crystal & space group & case & method & remark & result & observed \\
\hline
51R-silicon carbide & - & (0001)-plane biaxial strain: +1.5% & r2SCAN & - & calculated bandgap 2.30 eV & unstrained SiC (6H, P63mc): band gap 3.0 eV (300 K, indirect) \\
zinc-blende cadmium selenide & - & (111)-plane biaxial strain: -0.75% & PBE+D4 & without LO-TO splitting & highest optical phonon frequency at Γ 172 cm⁻¹ & unstrained CdSe (zincblende, F-43m): zone-centre TO phonon 169 cm⁻¹ (300 K) \\
cupric oxide (CuO) & - & isolated sheet & PBE & doubtful: a missing or small moment may come from starting with too little spin, or none & mean density of states in a window of roughly ±0.2 eV centred on E_F 0.450 states/eV per atom & - \\
HfTi8 & Amm2 & (001)-plane biaxial strain: +2% & PET-MAD-S 1.6 (machine-learned potential) & - & strain energy 9.126 meV per atom; average of the two in-plane principal stresses (tension taken as positive) 4.058 GPa & - \\
HgTe2Zn & P3m1 & - & Stillinger-Weber (force field) & without LO-TO splitting & highest optical phonon frequency at Γ 266 cm⁻¹ & - \\
PZT 50/50 (Pb2ZrTiO6) & R3m & - & BLYP & - & cell volume per atom 14.5 Å³/atom & - \\
magnesium germanium nitride (MgGeN2) & R3m & - & PBEsol & - & cell volume per atom 12.0 Å³/atom & - \\
CuCrTiS4 & Imma & +1% biaxial strain in the (100) plane, other dimensions held & PBEsol & - & calculated bandgap 0.00 eV & - \\
PbS2V & P63/mmc & (11-20)-plane biaxial strain: -1% & rev-vdW-DF2 & - & strain energy 2.353 meV per atom; average of the two in-plane principal stresses (tension taken as positive) -1.915 GPa & - \\
BiSbO4 & P-4m2 & - & optB88-vdW & - & cell volume per atom 13.7 Å³/atom & BiSbO4 (C2/c): volume 12.86 Å³/atom (293 K, diffraction) \\
C2SiTi & P63mc & (0001)-plane biaxial strain: +3% & PET-MAD-S 1.6 (machine-learned potential) & - & cell volume per atom 12.2 Å³/atom & - \\
germanium telluride (GeTe) & - & isolated sheet & HSEsol & - & calculated bandgap 0.86 eV & - \\
GeO6Si2 & C222 & ε_[010] = +3%, uniaxial & rigid-ion Morse (force field) & - & strain energy 4.469 meV per atom; axial stress under uniaxial loading (tensile positive) 3.293 GPa & - \\
AlGa2P3 & I-4m2 & - & GFN1-xTB (tight binding) & - & cell volume per atom 22.1 Å³/atom & - \\
AlGaNP & Pm & - & PET-OMat-S (machine-learned potential) & - & ΔE_f -0.46 eV per atom & - \\
wurtzite gallium phosphide & P63mc & (11-20)-plane biaxial strain: +4.5% & GW (G0W0 from PBE) & - & calculated bandgap 1.56 eV & GaP (P63mc): band gap 2.19 eV (nanostructure, film, 10 K, photoluminescence excitation) \\
Re2S3Se & Cm & - & PBE+D3(BJ) & - & mean density of states in a window of roughly ±0.2 eV centred on E_F 0.277 states/eV per atom & - \\
IrNbSi2 & P21/m & under 6 GPa & PET-OMAD-S (machine-learned potential) & - & cell volume per atom 13.8 Å³/atom & - \\
C6Si5Sn & P3m1 & under 6 GPa & GFN1-xTB (tight binding) & - & cell volume per atom 11.3 Å³/atom & - \\
CaI2Li4Se2 & P4/mmm & in the Li4SrSe2I2 lattice & HSE06@PBE & - & calculated bandgap 3.70 eV & - \\
molybdenum diselenide (MoSe2) & - & isolated sheet & PBEsol & without LO-TO splitting & highest optical phonon frequency at Γ 355 cm⁻¹ & - \\
Bi2CuMgSr & P3m1 & - & PBEsol & - & mean density of states in a window of roughly ±0.2 eV centred on E_F 0.444 states/eV per atom & - \\
AsSiW & P4/nmm & - & PBE & - & K_0 168 GPa & - \\
Pb2SSe & P4/mmm & - & HSE06@PBE & - & calculated bandgap 0.45 eV & PbS0.5Se0.5 (alloy, Fm-3m): band gap 0.33 eV (300 K) \\
N2NbTa & Pmma & ε_[010] = -0.5%, uniaxial & PBE & - & mean density of states in a window of roughly ±0.2 eV centred on E_F 0.185 states/eV per atom; strain energy 0.488 meV per atom; axial stress under uniaxial loading (tensile positive) -2.565 GPa & - \\
cobalt chloride (CoCl2) & - & isolated sheet, under an in-plane biaxial strain of +1.2% & HSE06 & - & calculated bandgap 4.24 eV & - \\
Hf2ZrS6 & R-3 & +2.25% biaxial strain in the (0001) plane & GW (G0W0 from PBEsol) & - & calculated bandgap 1.74 eV & - \\
C3Li2Sn2 & R3m & (0001)-plane biaxial strain: -0.8% & PBE & - & calculated bandgap 0.00 eV & - \\
CrO2Pt & C2/m & (010)-plane biaxial strain: -2% & PBEsol & - & cell volume per atom 10.5 Å³/atom & - \\
InN8Sc4Y3 & Pm & - & vdW-DF-C09 & doubtful: it includes the strain energy of another functional's geometry & ΔE_f -2.01 eV per atom & - \\
double perovskite Ba2CaO6Os & - & (111)-plane biaxial strain: +0.5% & WC & not the ground state & mean density of states in a window of roughly ±0.2 eV centred on E_F 0.539 states/eV per atom; DOS spin polarization near E_F 55.92 %; largest atomic spin magnetic moment 0.900 μB & - \\
cesium zirconium iodide (Cs2ZrI6) & Fm-3m & - & PBE & - & calculated bandgap 1.77 eV & - \\